Computed values

| formula | symmetry | case | measured | functional | remark | result |
|---|---|---|---|---|---|---|
| Nb-Co compound NbCo2 | Immm | - | NbCo2 (Fd-3m): volume 12.95 Å³/atom (diffraction) | PET-OMat-S (machine-learned potential) | - | volume 13 Å³/atom |
| C2 N1 V1 Zr2 | P-3m1 | - | - | OFR2 | - | density of states within about 0.2 eV of the Fermi level 0.230 states/eV per atom |
| Lu2ZrInO (lutetium zirconium indium oxide) | P4/mmm | - | - | PBEsol | - | lowest optical phonon at the zone centre (negative if imaginary) 110.9 cm⁻¹ |
| Al1 Ga3 N3 P1 | Pm | - | - | r²SCAN | - | shortest distance from P to its first shell of neighbours 2.210 Å; longest distance from P to its first shell of neighbours 2.275 Å |
| Li6 S2 Se1 | I4/mmm | - | - | optB88-vdW | - | volume 17 Å³/atom |
| NaMgAs (sodium magnesium arsenide) | P4/nmm | - | - | BEEF-vdW | - | formation energy -0.6 eV/atom |
| SnTiO3 (tin titanium oxide) | P21/m | - | - | rVV10 | - | volume 15 Å³/atom |
| MgCoGe (magnesium cobalt germanide) | P4/nmm | +1.5% biaxial strain in the (001) plane, other dimensions held | - | HSE06 | - | density of states within about 0.2 eV of the Fermi level 0.310 states/eV per atom; energy relative to the unstrained cell 5.375 meV/atom; mean in-plane stress, positive in tension 3.636 GPa |
| Ba-Sr-Ag-Bi compound BaSrAgBi | F-43m | - | - | PET-OMAD-S (machine-learned potential) | without LO-TO splitting | highest zone-center phonon 97 cm-1 |
| Pb2CdS3 (lead cadmium sulfide) | Cmcm | - | - | HSE06 | - | theoretical band gap 1.1 eV |
| SrCu2Te2 | P-3m1 | - | - | HSE06 | - | lowest optical phonon at the zone centre (negative if imaginary) 41.54 cm⁻¹ |
| La-Pd-Ir-Ga compound La2PdIrGa4 | Amm2 | - | - | vdW-DF-cx | - | density of states within about 0.2 eV of the Fermi level 0.631 states/eV per atom |
| ScInAl2N4 | C2/m | at 4 GPa | - | PET-OMat-S (machine-learned potential) | - | mean lattice thermal conductivity at 300 K 12.71 W/(m K); mean lattice thermal conductivity at 300 K with a single isotope of each element 12.72 W/(m K) |
| LaInOSe2 | P4/nmm | - | - | HSE06 | - | formation energy -1.9 eV/atom |
| IBr3 | P-1 | at 3 GPa | - | rVV10 | without LO-TO splitting | highest zone-center phonon 209 cm-1 |
| 8H-SiC | - | -1.5% uniaxial strain along [1-100] | unstrained SiC (8-layer polytype, P63mc): volume 10.34 Å³/atom (diffraction) | PBEsol | - | volume 10 Å³/atom |
| Mg2Si2GeO8 | C2 | - | - | PBEsol | - | static dielectric constant 10 |
| Ga2 S1 Te1 | P-3m1 | - | - | PET-OMat-S+D3(BJ) (machine-learned potential) | - | lowest optical phonon at the zone centre (negative if imaginary) 20.93 cm⁻¹ |
| As1 Ga2 Sb1 | P3m1 | - | - | r²SCAN+D3(BJ) | - | volume 25 Å³/atom |
| Ba1 S1 Se3 Sr5 Te2 | Cm | - | - | PBEsol | - | hole mass (harmonic mean over directions) 0.407 m_e; shear modulus (Hill average) 25.62 GPa; Young's modulus (Hill average) 63.74 GPa; highest zone-centre vibration of the computed cell 189.5 cm⁻¹; energy of mixing from Ba6SSe3Te2 and Sr6SSe3Te2 in the C2/m structure 0.542 meV/atom; Poisson's ratio (Hill average) 0.244 |
| Ga5 P4 Sb1 | Cm | - | - | HSE06 | doubtful | hole mass (harmonic mean over directions) 0.219 m_e |
| HfNb3CN2 | Imm2 | - | - | r²SCAN+SOC | - | theoretical band gap 0.0 eV |
| Mg2 S1 Te4 Zn3 | R3m | - | - | LDA | - | theoretical smallest direct gap 0.695 eV |
| Ca-Ag-Cu compound Ca3Ag2Cu | Cmmm | - | - | HSE06 | - | volume 26 Å³/atom |
| Zn-Cu-Ga-Al compound ZnCuGaAl | Cmme | - | - | vdW-DF3-opt1 | - | density of states within about 0.2 eV of the Fermi level 0.324 states/eV per atom |
| Br1 F5 | Cmc21 | at 4.5 GPa | - | HSE06+D3(BJ) | without LO-TO splitting | highest zone-center phonon 738 cm-1 |
| Ba-Zn-Al compound BaZnAl3 | I4mm | - | - | PET-OMat-S (machine-learned potential) | - | lowest optical phonon at the zone centre (negative if imaginary) 91.38 cm⁻¹ |
| Fe-Co compound Fe2Co | Fd-3m | on the lattice of Fe2Pd | - | r²SCAN | - | density of states within about 0.2 eV of the Fermi level 0.576 states/eV per atom; spin polarisation near the Fermi level -54.98 %; largest spin moment on one atom 2.844 μB |
| K3 O1 Rb3 S2 | Fmm2 | - | - | HSE06 | without LO-TO splitting | highest zone-center phonon 362 cm-1 |
| PtNi5 | P4/mmm | on the lattice of CoNi5 | - | WC | - | density of states within about 0.2 eV of the Fermi level 1.558 states/eV per atom; spin polarisation near the Fermi level -71.23 %; largest spin moment on one atom 0.676 μB |
| C3 Ge1 Si1 Sn1 | Cm | - | - | r²SCAN | - | lattice constant a 10.99 Å; lattice constant b 3.282 Å; lattice constant c 4.868 Å; density 5.425 g/cm³; mean distance to the nearest neighbour 1.819 Å; mean distance from Ge to its 4 nearest neighbours 2.126 Å |
| As1 Cs2 Li4 Sb1 | Pmm2 | - | - | r²SCAN+D4 | - | formation energy -0.7 eV/atom |